Calculated properties

4H-ZnS, under biaxial strain of +3.6% in the (0001) plane, other dimensions fixed by DFT-PBEsol → computed minimum direct band gap 1.757 eV; vs measured: unstrained ZnS (4H, P63mc): band gap = 3.85 eV
In₂GaAlS₅O (Cm) by DFT-r2SCAN → computed minimum direct band gap 1.171 eV
BeCdSi₂P₄ (I4̄), 16 GPa by HSE06@PBE → computed minimum direct band gap 1.821 eV
GaTe, sheet by PBE0@PBE → computed minimum direct band gap 2.970 eV
NiO₂ (Fd3̄m) by DFT-r2SCAN → computed minimum direct band gap 1.500 eV
WMo3Se8 (Pmm2) by HSE06@PBE → computed minimum direct band gap 1.524 eV
KAlMo₂O₈ (P3̄m1), 4.5 GPa by HSE06@PBE → computed minimum direct band gap 5.747 eV
ordered CdSe₀.₅Te₀.₅ (P3m1), -1.5% equibiaxial strain in (0001) by DFT-HSE06 → computed minimum direct band gap 0.998 eV
LaLuAl₂O₆ (I4̄2m) by HSE06@PBE → computed minimum direct band gap 5.644 eV
ZnCO3 (R-3c), on the lattice of CdCO3 by PBE0@PBE → computed minimum direct band gap 5.580 eV
1T-HfSe2 (P-3m1) by DFT (LDA) → computed minimum direct band gap 1.263 eV; vs measured: smallest direct gap = 2.02 eV (1T, reflectivity)
scheelite-type NaO₄I (I4₁/a), 6 GPa by DFT-PBE → computed minimum direct band gap 1.796 eV
ordered Sn₀.₁₂₅Ge₀.₁₂₅Si₀.₇₅ (R3m) by PBE0 → computed minimum direct band gap 1.375 eV
Mg2GeSiO6 (R3) by PBE+D3(BJ) → computed minimum direct band gap 4.839 eV
ordered Mg₀.₅Zn₀.₅O (R3̄m), uniaxial strain ∥ [0001]: +2%, transverse dimensions constant by DFT-PBEsol → computed minimum direct band gap 2.040 eV; vs measured: Mg0.5Zn0.5O (alloy, P63mc): band gap = 4.5 eV (film)
ordered Sn₀.₂₅Si₀.₇₅O₂ (Immm) by HSE06@PBE → computed minimum direct band gap 5.225 eV
ordered AlAs₀.₈₇₅Sb₀.₁₂₅ (Pm), uniaxial strain ∥ [010]: +2.4%, transverse dimensions constant by DFT-r2SCAN → computed minimum direct band gap 1.588 eV
As₂Te₃, two-dimensional (2D) nanosheet, biaxial in-plane strain ε = +0.8% by DFT-PBEsol → computed minimum direct band gap 0.779 eV
c-In₂O₃ by HSE06@PBE → computed minimum direct band gap 2.334 eV; vs measured: band gap = 2.61 eV
Mg₂NCl (R3̄m) by DFT (LDA) → computed minimum direct band gap 2.383 eV
SnSi3 (P-4m2) by revPBE → computed minimum direct band gap 0.549 eV
LaAgTi₂O₆ (P4/mmm), under biaxial strain of +3.6% in the (001) plane, other dimensions fixed by DFT-PBEsol → computed minimum direct band gap 2.002 eV
HfO₂ (P4₂/nmc), -0.8% strain applied along the [100] axis by GW (G0W0 from PBE) → computed minimum direct band gap 6.214 eV; vs measured: unstrained HfO2 (monoclinic, P21/c): smallest direct gap = 5.61 eV (powder, 300 K, diffuse reflectance)
ordered InGa₀.₅Al₀.₅O₃ (Cm), under biaxial strain of -3.6% in the (100) plane, other dimensions fixed by mBJ → computed minimum direct band gap 3.994 eV
ordered Mg₀.₅Cd₀.₅SnO₃ (R3), +4.5% strain applied along the [0001] axis by HSE06@PBE → computed minimum direct band gap 3.358 eV
Na2La2Si3O10 (I4/mmm) by r2SCAN+D3(BJ) → computed minimum direct band gap 4.332 eV
ilmenite-type MnTiO₃ by DFT-PBEsol → computed minimum direct band gap 1.234 eV
SiGe (P3m1), at 2 GPa by GFN1-xTB (tight binding) → computed minimum direct band gap 0.456 eV
ordered W₀.₂₅Mo₀.₇₅Te₂ (Pmm2) by HSEsol → computed minimum direct band gap 1.210 eV
SrSnO₂ (P2₁/m) by DFT-HSE06 → computed minimum direct band gap 2.782 eV
ordered AlAs₀.₂₅Sb₀.₇₅ (Cm) by DFT-PBEsol → computed minimum direct band gap 0.759 eV
SiO2 (Fd-3m), +2.4% uniaxial strain along [001] by DFT-PBE → computed minimum direct band gap 5.320 eV; vs measured: unstrained SiO2 (P42/mnm): optical gap = 8.75 eV (single crystal, 290 K, optical absorption threshold)